First-principles data

| Formula | Symmetry | Case | measured | Theory | Result |
|---|---|---|---|---|---|
| tongbaite (Cr₃C₂) | - | - | - | DFT-PBE | net magnetization 0.0 μ_B/atom |
| almandine (Fe₃Al₂Si₃O₁₂) | - | - | volume = 9.57 Å³/atom (293 K, diffraction) | r²SCAN+D4 | cell volume per atom 9 Å3/atom |
| GdIr2 | Fd-3m | - | a = 7.55 Å (C15 Cu2Mg type) | revPBE | cell parameter a 7.640 angstrom |
| monoclinic NiP2 | C2/c | - | formation enthalpy = -129 kJ/mol (powder, thermochemical tables) | DFT (LDA) | enthalpy of formation -0.5 eV per atom |
| L12 ErPt₃ | - | - | formation enthalpy = -374.4 kJ/mol (powder, direct synthesis calorimetry) | rev-vdW-DF2 | enthalpy of formation -1.1 eV per atom |
| NiSO4·H2O | C2/c | - | a = 6.829, b = 7.605, c = 7.463 Å (monoclinic kieserite type (alpha), single crystal, 293 K, C2/c setting, single-crystal XRD, on the paper's own axes) | PBE+U | cell parameter a 6.789 angstrom; lattice constant b 7.889 angstrom; length of lattice vector c 7.563 angstrom; ∠(a, c) 115.98 ° |
| In2 Li2 Se6 Si1 | #9 | - | volume = 25.07 Å³/atom (296 K, diffraction) | r²SCAN0 | cell volume per atom 26 Å3/atom |
| FeSb2O4 | P42/mbc | - | ordered moment = 3.8 μB (for Fe, roughly, at 4.2 K, by neutron diffraction, on a powder) | vdW-DF3-opt2 | site-resolved spin magnetic moment of Fe 3.38 μ_B |
| reedmergnerite (NaSi₃BO₈) | - | - | volume = 11.33 Å³/atom (diffraction) | r²SCAN+D3 | cell volume per atom 11 Å3/atom |
| Ru2MnGe | Fm-3m | - | ordered moment = 3.8 μB (for Mn, neutron diffraction) | AM05 | site-resolved spin magnetic moment of Mn 2.93 μ_B |
| natrotantite (Na₂Ta₄O₁₁) | - | on the r2SCAN structure | smallest direct gap = 4.5 eV (powder, UV-vis diffuse reflectance) | evGW0 | calculated direct gap Eg^dir 5.74 eV |
| CuP2 | P21/c | - | a = 5.8, b = 4.806, c = 7.526 Å (X-ray diffraction, on the paper's own axes) | DFT-PBE | lattice constant b 4.831 angstrom; length of lattice vector c 7.549 angstrom; ∠(a, c) 112.60 ° |